PBE+U run on Na6CuCrF12 (R-3) finished: largest spin moment on one atom = 2.910 μB
DFT-PBEsol run on tetragonal perovskite BaTiO3 finished: lowest optical phonon at the zone centre (negative if imaginary) = -117.5 cm⁻¹, mean electronic relative permittivity = 6.207, long-wavelength refractive index (mean over directions) = 2.491, birefringence (extraordinary less ordinary index) = -0.158 [observed: electronic permittivity = 5.76 (square of refractive index), refractive index = 2.4 (average), size of the birefringence = 0.097 (single crystal, at 450 nm)]
rSCAN run on ScAu2 (I4/mmm) finished: density of states within about 0.2 eV of the Fermi level = 0.327 states/eV per atom, mean Fermi velocity = 6.123 10⁵ m/s
DFT-PBEsol run on FeCo2Ni (P4/mmm), +1% equibiaxial strain in (100) finished: density of states within about 0.2 eV of the Fermi level = 0.902 states/eV per atom, mean Fermi velocity = 3.079 10⁵ m/s, spin polarisation near the Fermi level = -60.29 %, largest spin moment on one atom = 2.600 μB, energy relative to the unstrained cell = 1.297 meV/atom, mean in-plane stress, positive in tension = 2.188 GPa
PBEsol+SOC run on B1 MgO finished: theoretical smallest direct gap = 4.664 eV [observed: band gap = 7.8 eV (rock-salt, approximate)]
DFT (LDA) run on ScAgTi2O6 (I-42m) finished: formation energy = -2.90 eV per atom
HSE06@PBE run on ZrSiO4 (Imm2) finished: theoretical band gap = 6.46 eV [observed: ZrSiO4 (body-centred tetragonal, I41/amd): band gap = 6.5 eV (approximate experimental value)]
SevenNet-0 (machine-learned potential) run on CoNiCu (P3m1) finished: volume = 11.3 Å³ per atom
PBE+rVV10L run on Ca2CuFeO4 (P4/mmm), +3.6% equibiaxial strain in (001) finished: density of states within about 0.2 eV of the Fermi level = 0.262 states/eV per atom, spin polarisation near the Fermi level = -43.26 %, largest spin moment on one atom = 3.193 μB, energy relative to the unstrained cell = 34.64 meV/atom, mean in-plane stress, positive in tension = 12.26 GPa
rev-vdW-DF2 run on MnPTe3 (C2/m), -1% equibiaxial strain in (001) finished: density of states within about 0.2 eV of the Fermi level = 0.453 states/eV per atom, largest spin moment on one atom = 2.387 μB, energy relative to the unstrained cell = 1.310 meV/atom, mean in-plane stress, positive in tension = -0.751 GPa
DFT-PBEsol run on MgZnSn2O6 (R3), -1.5% biaxial strain in the (0001) plane finished: energy relative to the unstrained cell = 5.722 meV/atom, mean in-plane stress, positive in tension = -5.464 GPa
MACE-MPA-0 (machine-learned potential) run on alpha-NiS (P63/mmc), input structure in space group P63/mmc finished: energy relative to the P-3m1 structure = 0.00 meV/atom
MACE-MPA-0 (machine-learned potential) run on SrEuCuO4 (I4mm) finished: elastic constant C44 = 62.40 GPa
DFT-r2SCAN run on TaGeSi (Fdd2), ε_[100] = +1%, uniaxial finished: volume = 15.5 Å³ per atom
DFT-PBEsol run on GeNb3C3Sn (Pm) finished: density = 6.265 g/cm³, mean distance to the nearest neighbour = 2.139 Å, lattice constant a = 5.858 Å, lattice constant b = 3.476 Å, lattice constant c = 6.937 Å, β of the conventional cell = 108.3 °
DFT-PBE run on ZrTiN2 (P4/mmm), -1.5% uniaxial strain along [001] finished: lowest optical phonon at the zone centre (negative if imaginary) = 218.3 cm⁻¹
DFT (LDA) run on CaF2 (P42/mnm) (remark: without LO-TO splitting) finished: highest zone-center phonon frequency = 454 cm⁻¹ [observed: CaF2 (fluorite, Fm-3m): highest zone-centre phonon = 320 cm⁻¹ (Raman spectroscopy)]
DFT-PBEsol run on Ru5Cu2Al3 (P2/m), at 10 GPa finished: density of states within about 0.2 eV of the Fermi level = 0.980 states/eV per atom
DFT-r2SCAN run on siderite (FeCO3) (R-3c), ε_[1-100] = +1.5%, uniaxial finished: net magnetic moment = 0.80 μB per atom
DFT-PBE run on Al2AsP (P3m1) finished: density = 2.988 g/cm³, mean distance to the nearest neighbour = 2.415 Å, lattice constant a = 3.967 Å, lattice constant c = 6.518 Å, mean distance from the P site to its 4 nearest neighbours = 2.409 Å
DFT-PBE run on Zr2Ga (I4/mcm) finished: density of states within about 0.2 eV of the Fermi level = 0.929 states/eV per atom
DFT-PBEsol run on Sc2InGaS6 (Cm), +1% equibiaxial strain in (001) finished: longest distance from In to its first shell of neighbours = 2.803 Å, strain normal to the (001) plane = -0.811 %
GW (G0W0@PBE) run on hexagonal BN, [11-20] axis strained by +2%, remaining dimensions unchanged finished: theoretical band gap = 4.96 eV [observed: unstrained BN (hexagonal, P63/mmc): band gap = 6.5 eV (approximate)]
optB86b-vdW run on Mg3ZnO4 (Cmmm) finished: bulk modulus = 164 GPa